CoPtP (Pnma), (210) surface, no spin
functional: r2SCAN
surface energy per unit area: 1.55 J/m^2

Ba9Bi2S6 (P-31m)
functional: r2SCAN+rVV10
cell volume per atom: 38.4 A^3/atom

Pt3Rh6Se16 (P-1), (001) surface
functional: r2SCAN+rVV10
vacuum work function: 5.45 eV

IrGe4As3 (P1)
functional: r2SCAN+rVV10
bulk modulus B0: 107 GPa

NiCr2O4 (P4_32_12)
functional: r2SCAN+U
overpotential for the oxygen evolution reaction (OER): 0.78 V
Gibbs free energy change for converting adsorbed OH to adsorbed O: 0.93 eV
OH adsorption free energy: 0.63 eV

Sc2Ti5MoN8 (C2/m)
functional: r2SCAN
net magnetic moment μ: 0.03 μB/atom

CoNi (P-6m2)
functional: r2SCAN
volumetric mass density: 9.22 g/cc
signed distance to the hull of all other phases (positive above): 31 meV/atom
cohesive energy: 4.68 eV per atom
total DOS at the Fermi energy: 0.92 per eV per atom

B4AsP3 (Pmn2_1)
functional: HSE06
net magnetic moment μ: 0.00 μB/atom

BaSrAu4O8 (I-4)
functional: r2SCAN
net magnetic moment μ: 0.00 μB/atom

Mg4MnRh6P6 (Im-3m)
functional: PBEsol
modulus of elasticity in shear: 89 GPa
modulus of elasticity: 224 GPa

Na3SeF (P4/mbm)
functional: r2SCAN
cell volume per atom: 17.8 A^3/atom

TaVHgC (P-3m1)
functional: r2SCAN
net magnetic moment μ: 0.00 μB/atom

BaPtBi (P-6m2), (0001) surface
functional: r2SCAN
surface energy per unit area: 0.70 J/m^2

Sr2SnGeO6 (I4/m)
functional: r2SCAN
formation enthalpy: -2.46 eV per atom

Na3LaH2O2 (I4/mmm)
functional: an estimate of Ce³⁺'s light (PBEsol ΔSCF and a learned potential's force constants)
estimated Ce³⁺ Stokes shift: 0.28 eV
estimated FWHM of each of the two Ce³⁺ emission bands at 300 K: 267 meV

ScInTe3 (Pnma), interstitial hydrogen
functional: r2SCAN, against HSE06's band edges
donor transition level below the conduction band minimum: 0.84 eV
acceptor ionization energy: 0.83 eV
energy separation between the deepest defect level and the nearest band edge: 0.83 eV
ΔE_form(H_i, q = +1) at the VBM: 1.04 eV

MgNiAl6V8O32 (R3)
functional: r2SCAN+rVV10
modulus of elasticity in shear: 33 GPa
modulus of elasticity: 81 GPa

Sc2Tc (I4/mmm)
functional: r2SCAN
volumetric mass density: 5.17 g/cc
signed distance to the hull of all other phases (positive above): 7 meV/atom
cohesive energy: 4.97 eV per atom
total DOS at the Fermi energy: 1.00 per eV per atom

ZnSiSe (Pmn2_1), (010) face
functional: the study of adsorption in HSE06+D4 (starting from r2SCAN's structures)
energy of adsorption of oxygen from D4-corrected HSE06: 2.48 eV
energy of adsorption of sulfur from D4-corrected HSE06: 0.61 eV
difference in adsorption energies ΔE_ads(O) − ΔE_ads(S) from D4-corrected HSE06: 1.87 eV

Al3RuO6 (R-3c)
functional: r2SCAN
formation enthalpy: -2.67 eV per atom

BeSi2C3 (P6_3/mmc), neutral vacancy on the silicon sublattice, μ_Si at the Si-rich limit
functional: r2SCAN
energy of formation: 4.58 eV

Hf2CSb2 (P-3m1)
functional: r2SCAN
volumetric mass density: 9.50 g/cc
signed distance to the hull of all other phases (positive above): 50 meV/atom
cohesive energy: 5.75 eV per atom
total DOS at the Fermi energy: 0.26 per eV per atom

SiTeS (P21/c)
functional: r2SCAN
clamped-ion permittivity ε∞ computed with the r2SCAN functional: 5.71

Nb5Si3 (I4/mcm)
functional: r2SCAN
elongation of the Wulff polyhedron: 1
flatness of the equilibrium crystal habit: 1.13
percentage of total facet area from the dominant form in the equilibrium morphology: 34 %
surface energy weighted by Wulff facet area fractions: 2.41 J/m^2
ΔEf (5 nm particle): -0.397 eV per atom
sphericity of the equilibrium crystal shape: 0.97

Ca3SnO3Te (Pmn2_1)
functional: HSE06
calculated energy band gap: 1.17 eV

Sc2Te3 (P63/mcm)
functional: r2SCAN+rVV10
volumetric mass density: 5.27 g/cc
cohesive energy: 4.59 eV per atom
total DOS at the Fermi energy: 0.027 per eV per atom
measured: Sc2Te3 (phase not stated): density 5.29 g/cm³, cohesive energy 4.38 eV per atom (heats of formation)

InGaS3 (Cmc2_1)
functional: r2SCAN+rVV10
modulus of elasticity in shear: 18 GPa
modulus of elasticity: 48 GPa

Cu3SnS4 (I-42m), (112) face
functional: r2SCAN
ΔE_ads of undissociated H2O at the r²SCAN level: -0.24 eV

Y3O (P6_322)
functional: r2SCAN
largest atomic magnetic moment: 0.14 μ_B
Js: 0.00 T
modulus of the electron spin polarization P(EF): 0.00 %

C14 PrOs2, (0001) face
functional: r2SCAN
ΔE_ads of undissociated N2 at the r²SCAN level: -1.53 eV

Y3MgN (Pm-3m)
functional: r2SCAN
calculated energy band gap: 0.00 eV

Y2AlO4I (Pbcm)
functional: r2SCAN+rVV10
formation enthalpy: -3.32 eV per atom